{"formula": "InAlN2", "sg": "P3m1", "xc": "GGA-PBE", "volume [A^3/atom]": 13}
{"formula": "Au2K3O2Rb3", "sg": "P-4m2, #115", "case": "[110] axis strained uniaxially by +2.4%", "xc": "SevenNet-l3i5 (machine-learned potential)", "volume [A^3/atom]": 33}
{"formula": "Ga4LaPt4Y", "sg": "P4mm, #99", "xc": "PET-OMat-S (machine-learned potential)", "volume [A^3/atom]": 19}
{"formula": "ZrO2", "sg": "Pca21", "case": "+0.8% uniaxial strain along [001]", "xc": "MACE-MPA-0 (machine-learned potential)", "volume [A^3/atom]": 12, "experimental value": "unstrained ZrO2 (Pca21): volume = 11.28 Å³/atom (diffraction)"}
{"formula": "CSiSn2", "sg": "R3m, #160", "xc": "SevenNet-0 (machine-learned potential)", "volume [A^3/atom]": 21}
{"formula": "ZrSnS2Se2", "sg": "P3m1", "case": "-1% uniaxial strain along [1-100]", "xc": "PBE+D3(BJ)", "volume [A^3/atom]": 23}
{"formula": "ZnTe (zinc telluride)", "sg": "R3m, #160", "xc": "RPBE", "volume [A^3/atom]": 32, "experimental value": "ZnTe (F-43m): volume = 28.08 Å³/atom (diffraction)"}
{"formula": "MnO4V", "sg": "Cmmm, #65", "case": "(001)-plane biaxial strain: +2%", "xc": "GGA-PBE", "volume [A^3/atom]": 10}
{"formula": "C2SiZr", "sg": "P6_3mc, #186", "case": "(0001)-plane biaxial strain: -0.75%", "xc": "GGA-PBE", "volume [A^3/atom]": 13}
{"formula": "Al3As4Ga", "sg": "Cm, #8", "xc": "PET-MAD-S 1.6 (machine-learned potential)", "volume [A^3/atom]": 23}
{"formula": "NaSbTe2", "sg": "R-3m, #166", "case": "[0001] axis strained uniaxially by +2.4%", "xc": "CHGNet 0.3.0 (machine-learned potential)", "volume [A^3/atom]": 32}
{"formula": "GePd6Si2", "sg": "P-6, #174", "xc": "PET-MAD-S 1.6 (machine-learned potential)", "volume [A^3/atom]": 14}
{"formula": "SiO2 (silicon(IV) oxide)", "sg": "I-4, #82", "case": "(110)-plane biaxial strain: +1.5%", "xc": "GGA-PBE", "volume [A^3/atom]": 17, "experimental value": "unstrained SiO2 (P3121): volume = 12.56 Å³/atom (diffraction)"}
{"formula": "CaCo2O4", "sg": "Fd-3m", "xc": "r2SCAN meta-GGA", "volume [A^3/atom]": 11}
{"formula": "PtSiCSn", "sg": "P3m1", "case": "-0.75% biaxial strain in the (0001) plane", "xc": "optB88-vdW", "volume [A^3/atom]": 17}
{"formula": "ZrTi3S8", "sg": "C222", "case": "-1.5% biaxial strain in the (001) plane", "xc": "r2SCAN meta-GGA", "volume [A^3/atom]": 21}
{"formula": "HfTa4C5 (tetratantalum hafnium pentacarbide)", "sg": "C2/m, #12", "xc": "LAK", "volume [A^3/atom]": 12}
{"formula": "C5Ge9Si2", "sg": "Pm, #6", "xc": "PET-MAD-S 1.6 (machine-learned potential)", "volume [A^3/atom]": 16}
{"formula": "MnTe (manganese monotelluride)", "sg": "P6_3/mmc, #194", "case": "(0001)-plane biaxial strain: +2.4%", "xc": "SevenNet-0 (machine-learned potential)", "volume [A^3/atom]": 24, "experimental value": "unstrained MnTe (Fm-3m): volume = 26.73 Å³/atom (diffraction)"}
{"formula": "wurtzite HgS", "sg": "P63mc", "xc": "PBEsol+U", "volume [A^3/atom]": 26, "experimental value": "HgS (F-43m): volume = 25.05 Å³/atom (diffraction)"}
{"formula": "NbPSe4", "sg": "Cmmm, #65", "xc": "AM05", "volume [A^3/atom]": 23}
{"formula": "AlGa", "sg": "R-3m, #166", "xc": "PBE+D3(BJ)", "volume [A^3/atom]": 17}
{"formula": "LiSc", "sg": "P4mm", "xc": "r²SCAN+D3(BJ)", "volume [A^3/atom]": 21}
{"formula": "inverse perovskite Ca3OSn", "case": "[001] axis strained uniaxially by +0.75%", "xc": "DFT-LDA", "volume [A^3/atom]": 21, "experimental value": "unstrained Ca3OSn (Pm-3m): volume = 22.59 Å³/atom (diffraction)"}
{"formula": "Li2Be2CTe", "sg": "P4mm", "case": "at 10 GPa", "xc": "GGA-PBE", "volume [A^3/atom]": 11}
{"formula": "Nb6CN5", "sg": "C2/m", "xc": "PET-OMAD-S (machine-learned potential)", "volume [A^3/atom]": 11}
{"formula": "Sc2FeBiO6", "sg": "R3", "xc": "SevenNet-0 (machine-learned potential)", "volume [A^3/atom]": 13}
{"formula": "MoSe8W3", "sg": "Pmm2, #25", "case": "(010)-plane biaxial strain: +3%", "xc": "GFN1-xTB (tight binding)", "volume [A^3/atom]": 20}
{"formula": "FeMn4Na5O10", "sg": "R-3m, #166", "xc": "PBE+U", "volume [A^3/atom]": 11}
{"formula": "FeSi-type RuSi", "sg": "P213", "xc": "GGA-PBE", "volume [A^3/atom]": 13}
{"formula": "Cu2InO4Sc", "sg": "P-31m, #162", "xc": "GGA-PBE", "volume [A^3/atom]": 14}
{"formula": "NbRu2IrO8", "sg": "Cmm2", "case": "+1% uniaxial strain along [001]", "xc": "SevenNet-l3i5 (machine-learned potential)", "volume [A^3/atom]": 11}